Compound	Space group	Case	Theory	Remark	Result	expt.
1T-vanadium(II) chloride	-	-	vdW-DF3-opt2	in its own antiferromagnetic order	net magnetic moment μ 0.00 μB/atom	-
pyrochlore ytterbium titanate	-	-	r²SCAN+D3	-	aggregate shear modulus 113 GPa; Young's modulus (isotropic average) 286 GPa; orientation-averaged Poisson's ratio 0.270; elastic stiffness coefficient c11 372 GPa; elastic stiffness coefficient c12 125 GPa; elastic stiffness coefficient c13 125 GPa	-
KEuSiS₄	P2₁, #4	-	rVV10	-	lattice parameter a 6.591 angstrom; b-axis length 6.619 angstrom; lattice constant c 8.535 angstrom; β 108.07 deg	-
double perovskite cesium sodium iron chloride	Fm-3m, #225	at the r2SCAN+U+rVV10 geometry	G₀W₀@HSE06 with spin-orbit coupling	-	calculated band gap 4.75 eV	optical gap = 2.1 eV (roughly, at room temperature, by optical absorption and photoluminescence, on a single crystal)